Computed values

| Formula | Space group | System | experimental value | Functional | Result |
|---|---|---|---|---|---|
| PbTiO₃ (lead(II) titanate) | Amm2 | biaxially strained by +0.75% in the (001) plane | unstrained PbTiO3 (P4mm): volume 12.67 Å³/atom (158 K, diffraction) | PBE | volume 13.2 Å³/atom |
| WAl₅ | P6₃22 | - | - | PBEsol | volume 15.1 Å³/atom |
| Ga | Cmce | -2% uniaxial strain along [010] | - | PBEsol | longest distance from Ga to its first shell of neighbours 2.796 Å; mean transverse strain 0.631 % |
| InGaAl₂S₆ | P-3m1 | - | - | SCAN | calculated smallest direct gap 1.538 eV |